Computed values

MACE-MPA-0 (machine-learned potential) predicts that a neutral O vacancy (next to 2 Ti and 1 Zr) in ZrTiO4 (I-4m2) (under -1% of biaxial strain in the (001) plane, 30-atom cell, from the pure elements) has an E_form of 4.7 eV. DFT-PBEsol predicts that zinc-blende Si0.5Ge0.5 has a formation energy from the elements of 0.0 eV/atom. DFT-PBEsol gives ordered Hf0.5Ti0.5Si2 (Amm2, orthorhombic) an average DOS within approximately ±0.4 eV of the Fermi level of 0.276 states/eV per atom. HSE06@PBE gives the (100) surface of SnSi2Ge3 (I-4m2) (6.1 Å film, hydrogen-capped) an ionization potential of 4.8 eV. PBE+D3(BJ) predicts that the neutral bismuth self-interstitial (Bi_{i}) in ordered BiBr0.5I2.5 (Cm, monoclinic) (24-atom cell) (remark: doubtful) has a total spin moment ms of the cell of 0.500 μB and a highest spin magnetic moment among all atomic sites of 0.060 μB. LAK gives the (11-20) As2Ga3Sb surface (P3m1, trigonal) (8.4 Å film) (remark: doubtful: it includes the strain energy of another functional's geometry) a surface energy γ of 0.6 J m⁻². HSE06@PBE predicts that a two-dimensional crystal of tungstenite (S2W) (P6_3/mmc, hexagonal) (4 layers) has an ionization potential of 5.4 eV. In experiments on S2W (R3m), the ionisation energy is 5.74 eV (film, 1 layer). PBE+D3(BJ) gives ordered BiSbSe1.5Te1.5 (Cm, monoclinic) a volume per atom of 30 Å³/atom. DFT-PBEsol gives ordered Hf0.5Ti0.5N (Pmmn, orthorhombic) a volume per atom of 10 Å³/atom. HSE06@PBE predicts that ordered AlP0.25Sb0.75 (I-42m, tetragonal) has a calculated band-gap energy of 1.6 eV. DFT-PBEsol predicts that a neutral vacancy on the scandium sublattice (VSc) in As4Sc3Th (Pm-3m, cubic) (32-atom cell, from the pure elements) has an E_form of 4.2 eV. DFT-PBEsol gives a neutral Cu-on-Ga antisite in Cu2GaAlO4 (P-3m1) (under -1.2% of biaxial strain in the (0001) plane, 32-atom cell) (remark: doubtful: the moment doesn't fit the electron count, so bands are partly filled on this k-mesh) a total spin moment ms of the cell of 1.64 μB and a highest spin magnetic moment among all atomic sites of 0.697 μB. DFT-PBE gives the (0 1 0) Ag3H4LiPd2 surface (Amm2, orthorhombic) (9.2 Å film) a WF of 4.5 eV. DFT-PBEsol gives Mo5W (P4/mmm, tetragonal) a unit-cell edge length a of 3.135 Å and a c-axis length of 9.407 Å. PBE+D3(BJ) gives carbon incorporated on the nitrogen sublattice (CN) (site 2 of 2) in beta-N4Sn3 (1 in 16) (remark: doubtful: it includes the strain energy of another functional's geometry) a substitution energy of 2.7 eV. DFT (LDA) predicts that the neutral oxygen interstitial (O_{i}) in CuAu-ordered GaP0.5As0.5 (P-4m2, tetragonal) (32-atom cell) has a maximum displacement of a host atom from its unrelaxed position of 0.490 Å. HSE06@PBE predicts that a sheet of SnGeSe2 (P21/m) (2 layers) has an ionization potential of 4.9 eV. r2SCAN+D3(BJ) gives a two-dimensional crystal of CdCl2 (R-3m, rhombohedral) (4 layers) an electron affinity χ of 4.0 eV. DFT-PBEsol gives ordered Zn0.2Cd0.8S0.8Se0.2 (Cm, monoclinic) a volume per atom of 24 Å³/atom. DFT-PBEsol gives the (1 1 0) ordered Ga0.5Al0.5N surface (P4/mmm, tetragonal) (16.6 Å film) a calculated band-gap energy of 0.8 eV. rev-vdW-DF2 predicts that ordered W0.5Mo0.5SSe (P-6m2, hexagonal) has an elastic tensor component C13 of 11.35 GPa, an elastic tensor component C33 of 52.09 GPa, an elastic tensor component C44 of 17.40 GPa and a Poisson's ratio (Voigt–Reuss–Hill average) of 0.207. DFT-PBEsol gives the (11-20) AlGaO3 surface (R3c, rhombohedral) (9.8 Å film) a surface energy γ of 1.8 J m⁻². DFT-PBEsol gives the neutral silicon self-interstitial (Si_{i}) in CoNiSi4 (P4/mmm, tetragonal) (under -1% of biaxial strain in the (001) plane, 24-atom cell, from the pure elements) an E_form of 4.2 eV. DFT-PBEsol predicts that carbon incorporated on the nitrogen sublattice (CN) (next to 6 Zr) in HfN6Zr5 (C2/m, monoclinic) (16.7% C) has an average DOS within approximately ±0.4 eV of the Fermi level of 0.294 states/eV per atom.